Calculations on BaOBr [#12] with r2SCAN+D3(BJ) (remark: doubtful: two programs disagree under rVV10) yield an average electron effective mass of 1.13 m₀.
With vdW-DF-cx, we obtain for InSnRbCl6 [#149] an average volume per atom of 32.8 A^3/atom.
Calculations on SnNiZr4 [#97] (in the Zr4NiGe lattice) with vdW-DF3-opt2 yield a density of states N(E) averaged over approximately E_F ± 0.2 eV of 1.071 states/eV per atom.
Calculations on infinite-layer CuSrO2 (sheared by +2.25% between the [110] and [001] axes) with PET-OMAD-S (machine-learned potential) (remark: without LO-TO splitting) yield a highest Γ-point phonon frequency of 509 cm^-1. As measured, unstrained CuSrO2 (Cmcm) has a highest zone-centre phonon of 580 cm⁻¹ (single crystal, polarized far-infrared reflectivity fit).
Calculations on Al3PAs2 [P3m1] (at 3 GPa) with RS-DDH yield a computed minimum vertical band gap of 3.111 eV.
With DFT-PBEsol, we obtain for Zn2HgBeMg2Te6 [#5] (sheared by +6.75% between the [100] and [010] axes) (remark: doubtful) an average ε_∞ of 8.408 and a static refractive index n(0) averaged over directions of 2.900.
Calculations on SrMg2SnSi [I4mm] with PET-OMAD-S (machine-learned potential) yield an E_f of -0.40 eV atom⁻¹.
With DFT-PBEsol, we obtain for AlZn3Sr2 [#8] an electron-phonon resistivity at 300 K of 41.8 uOhm cm.
Calculations on TaNbMoAl [P4mm] with MACE-MPA-0 (machine-learned potential) yield a lowest zone-center optical phonon frequency (negative if imaginary) of 97.85 cm^-1.
With r2SCAN+D3(BJ), we obtain for Sr4OSe3 [#166] an average electron effective mass of 0.42 m₀.
Calculations on InGa3As4 [Pmm2] (+1% biaxial strain in the (010) plane) with AM05 yield an average volume per atom of 24.9 A^3/atom.
Calculations on AuAgY2Sr2Se2Te4 [#38] with DFT (r2SCAN) (remark: without LO-TO splitting) yield a highest Γ-point phonon frequency of 171 cm^-1.
Calculations on MoV2TaO6 [#146] (at p = 7.5 GPa) with DFT (r2SCAN) (remark: doubtful) yield a relative volume change of -3.655 %.
Calculations on CuNi2Si [P4/mmm] with DFT (r2SCAN) yield an electron-phonon resistivity at 300 K of 10.4 uOhm cm.
With DD-PBE0, we obtain for TaLaCaSrO6 [#8] a computed minimum vertical band gap of 6.041 eV.
Calculations on InTlRbCsO4 [#10] with DFT (LDA) (remark: doubtful) yield a directional harmonic mean hole mass ⟨1/m_h*⟩⁻¹ of 1.200 m₀.
Calculations on GaY3Se2 [#12] with hybrid DFT (HSE06) yield a computed band gap of 0.00 eV.
Calculations on NiAgMo6 [#200] with hybrid DFT (HSE06) yield an average volume per atom of 14.9 A^3/atom.
With DFT (LDA), we obtain for In2MgSiO6 [#148] a bulk elastic modulus of 165 GPa.
Calculations on KCsH2Cl4 [#97] with SevenNet-0+D3(BJ) (machine-learned potential) yield a lowest zone-center optical phonon frequency (negative if imaginary) of -753.9 cm^-1.
Calculations on WGe2 [I4/mmm] with DFT (r2SCAN) yield an E_f of 0.13 eV atom⁻¹.
With LAK, we obtain for SrTiPd2Al [I-4m2] an average volume per atom of 21.4 A^3/atom.
With mBEEF, we obtain for CaSrPBr [#160] (in the SrCaAsBr lattice) a computed band gap of 2.38 eV.
Calculations on Al4NbTa [#216] with DFT (r2SCAN) yield an E_f of -0.29 eV atom⁻¹.